Calculated properties

r2SCAN meta-GGA gives orthorhombic CsLiThTe3 in Cmcm a density of 5.41 g cm⁻³, a decomposition energy (negative if stable) of -39 meV/atom and a cohesive energy per atom of 3.96 eV per atom.
r2SCAN meta-GGA gives Ba5Ac2Nb16O40 in Pm a current spin polarisation (positive for majority spin) of 0.0 %.
r²SCAN+rVV10 gives tetragonal Li2Se in P42/mnm a cell volume per atom of 21 Å³ per atom. Experiment gives Li2Se (Fm-3m) a volume of 18.05 Å³/atom (diffraction).
r2SCAN meta-GGA predicts that cubic CaMgPd2 in Fm-3m has a spectrally averaged (700–1350 nm) volume-normalised absorption of a small nanosphere in water of 3.7 μm² per μm³ and a spectrally averaged (400–700 nm) volume-normalised absorption of a small nanosphere in water of 38.6 μm² per μm³.